Simulation summary

H2 Pd1 Rb2 (I4/mmm, No. 139) | MACE-MPA-0 (machine-learned potential) | formation enthalpy -0.25 eV atom⁻¹
Ir8 W1 (001) surface (I4/mmm, No. 139), 7.7 Å thin film | DFT-r2SCAN | work function Φ 5.41 eV
Cs2K2Na4TeSe3 (Pm) | DFT-PBEsol | formation enthalpy -1.05 eV atom⁻¹
C1 N1 Ta4 (010) surface (C2/m, No. 12), 9.3 Å thin film | HISS (remark: doubtful: it includes the strain energy of another functional's geometry) | surface energy 3.61 J/m2
lithium chloride (P4₂/mnm, No. 136) | DFT-PBEsol | formation enthalpy -1.86 eV atom⁻¹ [measured: LiCl (Fm-3m): formation enthalpy = -409 kJ/mol (298 K, thermochemical tables)]
Al3 Co2 Cu1 (110) surface (P4/mmm, No. 123), 6.0 Å thin film | DFT-HSE06 (remark: doubtful: it includes the strain energy of another functional's geometry) | surface energy 1.36 J/m2
Fe2 Pd9 Rh1 (P4/mmm, No. 123), neutral palladium on the rhodium site, 48-atom supercell | DFT-PBEsol | density of states N(E) averaged over approximately E_F ± 0.4 eV 1.170 states/eV per atom | spin polarisation near the Fermi level -22.85 % | total spin magnetic moment of the cell 39.46 μB | largest local spin magnetic moment μ_spin 3.328 μB
Al1 Ir3 Rh3 Ti1 (Fmmm, No. 69) | DFT-PBEsol | formation enthalpy -0.55 eV atom⁻¹
C5 Hf1 Nb2 Si2 (Cm, No. 8), substitutional yttrium on the niobium site (site 1 of 2), substituted fraction x = 1/6 | SCAN+rVV10 | density of states N(E) averaged over approximately E_F ± 0.4 eV 0.311 states/eV per atom
hexagonal titanium diboride, substitutional nitrogen on the boron site, substituted fraction x = 1/16 | DFT-PBEsol | substitution energy 2.74 eV
Mo1 Si1 Ti1 (Pnma, No. 62), substitutional vanadium on the molybdenum site, substituted fraction x = 1/8 | MACE-MPA-0 (machine-learned potential) | substitution energy -0.05 eV
N2 Sc1 Y1 (C2, No. 5) | DFT-HSE06 | computed maximum bandgap in the neighbourhood of the Fermi energy 0.999 eV | computed energy gap between occupied and unoccupied states 0.999 eV
Ag3 Mg3 Zn2 (100) surface (Immm, No. 71), 5.0 Å thin film | DFT-r2SCAN | density of states N(E) averaged over approximately E_F ± 0.2 eV 0.442 states/eV per atom
Hf2 In1 Pd3 (P3̄m1, No. 164), substitutional aluminum on the indium site, substituted fraction x = 1/6 | DFT-r2SCAN | substitution energy -0.43 eV
Br1 Sb1 Sr2 (101) surface (I4₁/amd, No. 141), 17.5 Å thin film | DFT-r2SCAN | ionization energy 3.03 eV
Al3 As7 Ga4 (R3, No. 146), neutral gallium on the arsenic site (next to 2 Al and 2 Ga), 56-atom supercell | DFT-HSE06 | computed maximum bandgap in the neighbourhood of the Fermi energy 1.392 eV | computed energy gap between occupied and unoccupied states 0.000 eV